Formula & Space group & Method & V/N [Å³/atom] & lab value \\
\hline
La$_2$AgSn$_2$ & No. 127 & r²SCAN & 29.2 & - \\
Tb$_2$Al$_3$Si$_2$ & No. 12 & r²SCAN & 19.1 & volume 18.96 Å³/atom (diffraction) \\
Lu$_6$Co$_{30}$P$_{19}$ & No. 174 & r²SCAN & 11.7 & - \\
Hf$_6$ON & No. 148 & r²SCAN & 17.2 & - \\
InRh$_2$Te$_3$ & No. 164 & r²SCAN & 23.9 & - \\
MgV$_3$O(PO$_4$)$_3$ & No. 4 & r2SCAN+U & 12.0 & - \\
La$_3$Ag$_4$Si$_2$ & No. 12 & r²SCAN & 24.1 & - \\
RbLiSrI$_4$ & No. 11 & r2SCAN+rVV10 & 39.8 & - \\